Simulation summary

HSE run on ordered Sn0.25Si0.75 (R3m, #160) finished: calculated band gap = 0.66 eV
GGA-PBEsol run on ordered In0.5Ga0.5As (P3m1, #156) finished: heat of formation = -0.22 eV/atom
GGA-PBEsol run on Nb2 O8 Ti1 W1 (Pm, #6) finished: density of states within about 0.4 eV of the Fermi energy = 0.466 states/eV per atom
r²SCAN run on WMoS6 (Amm2) finished: atomic volume = 31.5 Å³ per atom
MACE-MPA-0 (machine-learned potential) run on half-Heusler LuNiSb, +1.2% (111) biaxial strain finished: min. optical phonon freq. at Γ (imag. as negative) = 150.2 cm^-1
r²SCAN run on F6 K1 Rb1 V1 (P2_1, #4) finished: total magnetic moment per atom = 0.11 Bohr magnetons per atom
GGA-PBEsol run on C1 Sc2 (P-3m1, #164) finished: calculated band gap = 0.00 eV
WC run on AlTaP2Cl2 (P2/m) (remark: doubtful) finished: density of states within about 0.2 eV of the Fermi energy = 0.485 states/eV per atom
GGA-PBE run on CoNi7Al8 (Pmmm), +0.5% biaxial strain in the (001) plane finished: unit-cell edge length a = 2.927 Å, b = 5.760 Å, lattice parameter c = 11.48 Å, density ρ = 5.883 g/cc, mean nearest-neighbour distance = 2.501 Å, shortest Ni–X distance (X in the first shell) = 2.499 Å
GGA-PBEsol run on Ti2VC3 (Immm), -0.5% biaxial strain in the (100) plane finished: density of states within about 0.2 eV of the Fermi energy = 0.330 states/eV per atom, strain energy per atom = 1.000 meV/atom, average in-plane stress (tensile positive) = -3.184 GPa
rVV10 run on tetragonal CsO2 (I4/mmm, #139) finished: density of states within about 0.2 eV of the Fermi energy = 2.116 states/eV per atom, average v_F = 0.970 10⁵ m/s
GGA-PBE run on B8 BaO, +1% (0001) biaxial strain finished: min. optical phonon freq. at Γ (imag. as negative) = 71.76 cm^-1, one-third of the trace of the high-frequency dielectric tensor = 4.474, n_avg (long-wavelength limit, mean over directions) = 2.115, Δn (n_e − n_o) = 0.048; vs observed: unstrained BaO (Fm-3m): electronic permittivity 3.9 (square of refractive index); unstrained BaO (rock-salt, Fm-3m): refractive index 1.98 (at 589 nm)
GGA-PBEsol run on cubic SrRuO3, pressure: 7.5 GPa finished: degree of spin polarisation around E_F = 8.90 %, max. atomic spin moment m_s = 0.530 Bohr magnetons; vs observed: SrRuO3 (Pnma) at ambient pressure: ordered moment 1.4 μB (for Ru, neutron powder diffraction)
PW91 run on Ge1 Pb3 Sn4 (Pm, #6) (remark: doubtful: it includes the strain energy of another functional's geometry) finished: heat of formation = 0.14 eV/atom
Tersoff (force field) run on C1 Si6 (R3m, #160), uniaxial strain ∥ [11-20]: -1.5% finished: strain energy per atom = 2.131 meV/atom, uniaxial stress (tension positive) = -2.699 GPa
AM05 run on ordered Hf0.25Ti0.75S2 (I-42m, #121) finished: calculated minimum direct band gap = 0.385 eV
GGA-PBEsol run on Bi3 Ga2 In1 (P3m1, #156), -1.6% (0001) biaxial strain finished: atomic volume = 33.1 Å³ per atom
GGA-PBE run on Al1 Ba1 H1 Si1 (P3m1, #156), +1% (0001) biaxial strain finished: strain along the (0001) plane normal = -0.725 %
HSE run on Al1 In1 O6 Sc2 (R3, #146) finished: calculated minimum direct band gap = 5.648 eV
PBE+D3(BJ) run on 1T-SnSe2, uniaxial strain ∥ [11-20]: +0.75% finished: calculated minimum direct band gap = 0.738 eV; vs observed: unstrained SnSe2 (CdI2 type, P-3m1): smallest direct gap 1.97 eV (single crystal, 77 K, allowed direct transitions, optical absorption edge)
LDA run on MnFeCo3Ni3 (P4mm) finished: total magnetic moment per atom = 1.43 Bohr magnetons per atom
GGA-PBE run on Co2 Ge8 Ni3 Pd3 (Pm, #6) finished: density of states within about 0.4 eV of the Fermi energy = 0.380 states/eV per atom
GGA-PBE run on MnMoCS (P-6m2) finished: density of states within about 0.2 eV of the Fermi energy = 0.828 states/eV per atom, degree of spin polarisation around E_F = 9.76 %, max. atomic spin moment m_s = 2.382 Bohr magnetons
LDA run on Mo1 Se4 V1 (P-6m2, #187), biaxially strained by -2.25% in the (0001) plane, cell otherwise fixed finished: max. atomic spin moment m_s = 0.628 Bohr magnetons
LDA run on S6 Se1 Zn7 (Imm2, #44) finished: heat of formation = -0.92 eV/atom
MACE-MPA-0 (machine-learned potential) run on SmAuSi (P4/nmm) finished: elastic stiffness c44 = 43.80 GPa
GGA-PBEsol run on HfGeO4 (P-421m) (remark: doubtful) finished: lattice parameter c = 6.156 Å, average Hf-site bond length (6 nearest neighbors) = 2.074 Å
GGA-PBEsol run on ScCoBC (P4mm) finished: unit-cell edge length a = 3.386 Å, lattice parameter c = 7.296 Å, density ρ = 5.030 g/cc, mean nearest-neighbour distance = 1.825 Å
GW (G0W0@PBE) run on Ge6 Si5 Sn1 (P-4m2, #115) finished: calculated minimum direct band gap = 0.741 eV
LDA run on 1T-TiTe2 (P-3m1), +3% biaxial strain in the (0001) plane finished: min. optical phonon freq. at Γ (imag. as negative) = 102.1 cm^-1
r2SCAN+rVV10 run on InAl4GaN6 (P3m1) finished: atomic volume = 11.3 Å³ per atom
r²SCAN run on Fe3 Nb1 (Fm-3m, #225) finished: total magnetic moment per atom = 1.48 Bohr magnetons per atom